sodium trichloromercurate (NaHgCl3) (Pm-3m, cubic) | TPSS | N(E) within ~0.2 eV of EF 0.059 states/eV per atom
alpha-bismuth iron oxide, +1% uniaxial strain parallel to [0001] | LDA (remark: not the ground state) | theoretical band-gap energy 0.00 eV
TaW2O8 (Amm2, orthorhombic) | PBE (remark: doubtful: it includes the strain energy of another functional's geometry) | ΔEf -2.35 eV atom⁻¹
NaCoZr2F11 (C2/m, monoclinic) | PBE+U | net magnetization 0.20 μB per atom
LiSrP (P-62m, hexagonal) | PET-OMat-S (machine-learned potential) | lowest ω_opt(Γ) (< 0 if imaginary) 96.15 cm⁻¹
silicon(IV) oxide (SiO2) (C2/c, monoclinic) | r²SCAN | mean atomic volume 14.5 Å3/atom; vs measured: volume 17.22 Å³/atom (diffraction)
ZrSnS3Se (P3m1, trigonal), 3 GPa | PBE+D3(BJ) | lattice parameter along the a axis 3.626 Å | lattice parameter c 11.25 Å | mass per unit volume 4.993 g/cm3 | ⟨dNN⟩ 2.567 Å | minimum distance from Se to its nearest neighbors 2.670 Å | maximum distance from Se to its first-shell neighbors 2.670 Å
4H-zinc monosulfide (P63mc, hexagonal) | Stillinger-Weber (force field) | mean atomic volume 19.8 Å3/atom; vs measured: volume 19.81 Å³/atom (4-layer polytype, diffraction)
SnPbGeSi (Pmm2, orthorhombic), biaxially strained by +3% in the (001) plane, cell otherwise fixed | SCAN | theoretical band-gap energy 0.00 eV
MgRu6As2P2 (Amm2), -1% biaxial strain in the (001) plane | PET-MAD-S 1.6 (machine-learned potential) | energy relative to the unstrained structure 3.169 meV per atom | direction-averaged in-plane stress σip (positive for tension) -3.588 GPa
wurtzite cadmium(II) telluride, starting from the wurtzite structure | MACE-MPA-0 (machine-learned potential) | ΔEf -0.49 eV atom⁻¹; vs measured: CdTe (F-43m): formation enthalpy -92.5 kJ/mol (single crystal, 298 K)
cubic perovskite strontium cobaltate, biaxially strained by -2.4% in the (001) plane, cell otherwise fixed | PBE | ⟨dNN⟩ 2.034 Å | minimum distance from Sr to its nearest neighbors 2.644 Å | maximum distance from Sr to its first-shell neighbors 2.677 Å
RuCo7 (Amm2, orthorhombic), -1% uniaxial strain parallel to [010] | PBE | lattice parameter along the a axis 2.536 Å | unit-cell edge length b 8.056 Å | lattice parameter c 8.758 Å | mass per unit volume 9.533 g/cm3 | ⟨dNN⟩ 2.450 Å | minimum distance from Ru to its nearest neighbors 2.521 Å
CdC6 (P6/mmm), at 3 GPa | PET-OMat-S (machine-learned potential) (remark: doubtful: it relaxed to a cell whose proportions differ from the given one's by over 8%) | mean atomic volume 15.9 Å3/atom
Cu2CdSnO4 (P-3m1), at 15 GPa | PBEsol | volumetric strain -11.51 %
wurtzite BAs (P63mc) | HSE06 | theoretical direct gap Eg,dir 3.088 eV; vs measured: BAs (zinc blende, F-43m): smallest direct gap 4.12 eV (300 K, spectroscopic ellipsometry)
ReSeTe, two-dimensional (2D) nanosheet | PBE (remark: doubtful) | E_vac − EF 4.14 eV
hexagonal delafossite ScCuO2 | PBEsol (remark: without LO-TO splitting) | ω_max(Γ) 740 cm⁻¹
Heusler TaRu2Al (Fm-3m), at 10 GPa | PBE | lowest ω_opt(Γ) (< 0 if imaginary) 184.8 cm⁻¹
Ba3V3Tl2 (P63/mmc, hexagonal) | PBE | lattice parameter along the a axis 5.997 Å | lattice parameter c 16.43 Å
Sb2AsPO10 (C2, monoclinic), -2.25% uniaxial deformation along [001], cell otherwise fixed | PET-OMAD-S (machine-learned potential) | energy relative to the unstrained structure 4.593 meV per atom | uniaxial stress σ (positive in tension) -5.047 GPa
Ge2ZrTiO6 (Amm2, orthorhombic) | r²SCAN | mean atomic volume 13.3 Å3/atom
KLiTa2O6 (R3, rhombohedral), +2.4% (0001) biaxial strain | PBE | lattice parameter along the a axis 5.769 Å | lattice parameter c 13.85 Å | mass per unit volume 6.288 g/cm3 | ⟨dNN⟩ 2.032 Å | minimum distance from K to its nearest neighbors 2.757 Å | maximum distance from K to its first-shell neighbors 2.938 Å
G-phase Ti6Ni16Ge7 | LDA | N(E) within ~0.4 eV of EF 0.712 states/eV per atom
CdI2-type magnesium dibromide, biaxially strained by +1% in the (0001) plane, cell otherwise fixed | GW (G0W0@PBE) | theoretical direct gap Eg,dir 6.288 eV; vs measured: unstrained MgBr2 (P-3m1): band gap 8.2 eV
HgMg2Te3 (P3m1, trigonal) | PBEsol | ΔEf -0.58 eV atom⁻¹
manganese disulphide (MnS2) (Fd-3m, cubic) | LDA (remark: doubtful: it includes the strain energy of another functional's geometry) | ΔEf -0.62 eV atom⁻¹; vs measured: MnS2 (hauserite, Pa-3): formation enthalpy -223.8 kJ/mol (298.15 K)
CsCl (F-43m) | PBEsol | relative energy (rocksalt phase = 0) 100.2 meV per atom
zinc blende aluminum monophosphide, +2.25% (001) biaxial strain | r²SCAN (remark: without LO-TO splitting) | ω_max(Γ) 428 cm⁻¹; vs measured: unstrained AlP (zincblende, F-43m): zone-centre TO phonon 54.5 meV
AgCrS2 (R3m), +1% uniaxial strain along [0001] | r2SCAN+rVV10 | largest single-site spin moment (m_max) 3.037 Bohr magnetons; vs measured: unstrained AgCrS2 (R3m): ordered moment 2.66 μB (for Cr, 1.5 K, neutron powder diffraction)
rock salt indium mononitride (Fm-3m, cubic) | r²SCAN (remark: doubtful: it includes the strain energy of another functional's geometry) | ΔE relative to the WZ phase 172.5 meV per atom
Be3InPSb2 (P-6m2) | MACE-MPA-0 (machine-learned potential) | lowest ω_opt(Γ) (< 0 if imaginary) -259.0 cm⁻¹